First-principles data

crystal; symmetry; expt.; method; result
Ni4LaCa; F-43m, cubic; -; r²SCAN; "shear elastic modulus 35.1 GPa; elastic modulus (E) 94.6 GPa; Poisson's ratio 0.35; D_calc 7.34 g/cm3; B 104 GPa; Ranganathan–Ostoja-Starzewski anisotropy index 0.26"
RhMgBi2O6; P21/c, monoclinic; -; HSE; "largest sphere-integrated Rh moment magnitude 0.51 μB; largest sphere-integrated O moment magnitude 0.12 μB"
Ni2Co3; R-3m, rhombohedral; -; r²SCAN; "resistivity × MFP, worst axis 10.7 ×10⁻¹⁶ Ω m²; degree of transport spin polarisation 48 %"
AlNi9Ta2; P4/mmm, tetragonal; -; r²SCAN; "NN Ni–Al separation 2.51 Å; Ni–Ni nearest-neighbor distance 2.51 Å; NN Ta–Ni separation 2.52 Å"
ordered K0.5Li0.5BeAs; P-3m1, trigonal; -; HSE; computed bandgap 1.95 eV
Pd6YCa5; Cmmm, orthorhombic; -; r²SCAN; "EFG V_zz (Y) 0.66 ×10²¹ V/m²; Y quadrupolar asymmetry parameter η_Q 0.74"
TcHgRb2Cl6; C2/m, monoclinic; -; r2SCAN+rVV10; E_f -1.46 eV/atom
Al4Pt4La3; Immm, orthorhombic; -; r²SCAN; bulk modulus 111 GPa
AlGa6Ag3; P-3m1, trigonal; -; r²SCAN; "width of the hyperbolic region 0.00 eV; average interband ε₂ between 800 and 2500 nm 79"
NaCsSi2O5; Pna21, orthorhombic; volume = 15.50 Å³/atom (diffraction); r²SCAN; average volume per atom 15.7 Å3/atom
Hf3Te; I-4; -; r²SCAN; average volume per atom 22.0 Å3/atom
Ti8Co3Al4; P-4m2; -; r²SCAN; "titanium 3d density of states at the Fermi energy per eV per titanium atom 0.74; cobalt 3d density of states at the Fermi energy per eV per cobalt atom 0.51; aluminum 3p density of states at the Fermi energy per eV per aluminum atom 0.25"
RhMo3Nb4; Pmmm, orthorhombic; -; r²SCAN; "niobium 4d occupation number per atom 4.1; barycentre of the filled part of the Nb 4d band referenced to the Fermi energy -2.48 eV; molybdenum 4d occupation number per atom 5.3; barycentre of the filled part of the Mo 4d band referenced to the Fermi energy -2.18 eV; rhodium 4d occupation number per atom 8.2; barycentre of the filled part of the Rh 4d band referenced to the Fermi energy -3.43 eV"
Am4Cu4K2S9; C2/m, monoclinic; -; r²SCAN; "mean Bader basin volume V_Bader of K 20.9 Å3; mean Bader basin volume V_Bader of Cu 13.8 Å3; mean Bader basin volume V_Bader of Am 19.6 Å3; mean Bader basin volume V_Bader of S 27.2 Å3"
RuLa7Cl12; R-3, rhombohedral; -; r2SCAN+rVV10; average volume per atom 31.5 Å3/atom
C6H8O6U; P-1, triclinic; -; HSE; computed bandgap 4.67 eV